{"compound": "AlFeLa₂O₆(100)", "space_group": "I4/m", "system": "8.1-Å-thick slab", "method": "HISS", "remark": "not the ground state", "computed energy band gap [eV]": 4.3}
{"compound": "Gd2Si2O7", "space_group": "P21/c", "system": "(010) surface, 11.0 Å film", "method": "HISS", "computed energy band gap [eV]": 6.2}
{"compound": "Fe4Al3Si", "space_group": "P4/mmm", "system": "(110) surface, 4.0 Å film", "method": "PBEsol+SOC", "computed energy band gap [eV]": 0.0}
{"compound": "CuNi", "space_group": "C2/m", "method": "LDA", "computed energy band gap [eV]": 0.0}
{"compound": "In3GaTeSeS2", "space_group": "Pm", "method": "AM05", "computed energy band gap [eV]": 0.9}
{"compound": "Pd₇LaAs₂(100)", "space_group": "I4/mmm", "system": "8.3-Å-thick slab", "method": "HSE06", "computed energy band gap [eV]": 0.0}
{"compound": "TlPbRbBr₆(112̄0)", "space_group": "P312", "system": "3.8-Å-thick slab", "method": "PBEsol", "computed energy band gap [eV]": 2.0}
{"compound": "VY₂AsO₈", "space_group": "I4̄", "method": "vdW-DF3-opt2", "computed energy band gap [eV]": 2.9}
{"compound": "Na3LuAs2", "space_group": "C2/m", "method": "PBEsol", "computed energy band gap [eV]": 0.6}
{"compound": "Ag₂CaSe₂(112̄0)", "space_group": "P3̄m1", "system": "6.4-Å-thick slab", "method": "r2SCAN+D4", "computed energy band gap [eV]": 1.3}
{"compound": "Mg₈SiSn₃", "system": "(111) slab, thickness ≈ 12 Å, Hg substituted for the outermost Mg", "method": "HISS+SOC", "remark": "doubtful: so small a gap may close between the k-points", "computed energy band gap [eV]": 0.1}
{"compound": "In₂PdSc(110)", "space_group": "C2/m", "system": "4.5-Å-thick slab", "method": "HSE06", "computed energy band gap [eV]": 0.0}
{"compound": "Pd₃S₂(101̄1)", "space_group": "R32", "system": "4.4-Å-thick slab", "method": "HSE06", "computed energy band gap [eV]": 0.0}
{"compound": "ZnCd₂Se₂Te", "space_group": "Cm", "method": "r2SCAN", "computed energy band gap [eV]": 0.4}
{"compound": "RbRuF6", "space_group": "R-3m", "system": "(11-20) surface, 3.9 Å film", "method": "HSE06", "computed energy band gap [eV]": 3.9}
{"compound": "TlLuPo₂", "space_group": "R3̄m", "method": "optB88-vdW", "computed energy band gap [eV]": 0.5}
{"compound": "Ag₄Mg₂Ca", "space_group": "I4/mmm", "method": "r2SCAN", "computed energy band gap [eV]": 0.0}
{"compound": "InB₄N₅", "space_group": "Cm", "method": "LDA", "computed energy band gap [eV]": 2.1}
{"compound": "Ni₄Fe₅Mn(110)", "space_group": "P4mm", "system": "3.4-Å-thick slab", "method": "HSE06", "computed energy band gap [eV]": 0.0}
{"compound": "Ir₂LaGeSi(100)", "space_group": "I4mm", "system": "8.3-Å-thick slab", "method": "vdW-DF3-opt2", "computed energy band gap [eV]": 0.0}
{"compound": "In₄PSb₃(112̄0)", "space_group": "R3m", "system": "4.5-Å-thick slab", "method": "HSE06", "computed energy band gap [eV]": 1.8}
{"compound": "CdSnGe2O6", "space_group": "C2/c", "system": "(001) surface, 10.5 Å film", "method": "SG4", "computed energy band gap [eV]": 1.6}
{"compound": "Ti3Rh", "space_group": "Cmcm", "method": "HSE06", "computed energy band gap [eV]": 0.0}
{"compound": "Ti4WGe3", "space_group": "I4/mcm", "method": "PBEsol", "computed energy band gap [eV]": 0.0}
{"compound": "Sn₃In₈", "space_group": "C2/m", "method": "HSE12", "computed energy band gap [eV]": 0.0}
{"compound": "Pb2CdSnTe4", "space_group": "R3m", "system": "(11-20) surface, 11.2 Å film", "method": "HSE06", "computed energy band gap [eV]": 1.1}
{"compound": "La2RhPdGe4", "space_group": "Amm2", "system": "(110) surface, 7.7 Å film", "method": "HISS", "computed energy band gap [eV]": 0.0}
{"compound": "AlRu₄Ta₂Ti(112̄0)", "space_group": "R3̄m", "system": "10.9-Å-thick slab", "method": "rMS-RPBEl", "computed energy band gap [eV]": 0.0}
{"compound": "Ga₂AlN₃(100)", "space_group": "Cmc2₁", "system": "9.5-Å-thick slab", "measured": "Ga2AlN3 (alloy, P63mc): band gap 4.09 eV (film, photoluminescence peak)", "method": "r2SCAN", "computed energy band gap [eV]": 2.7}
{"compound": "TiS₃", "space_group": "Cmcm", "measured": "TiS3 (P21/m): band gap 0.9 eV (77 K, photocurrent spectroscopy)", "method": "HISS", "computed energy band gap [eV]": 1.4}
{"compound": "Pt₂ZrS₂Se₄", "space_group": "Cm", "system": "nanosheet, thickness of 4 layers", "method": "HSE06+D3", "computed energy band gap [eV]": 1.3}
{"compound": "TlCsTeSe₂(010)", "space_group": "C2/m", "system": "5.4-Å-thick slab", "method": "r2SCAN", "computed energy band gap [eV]": 1.5}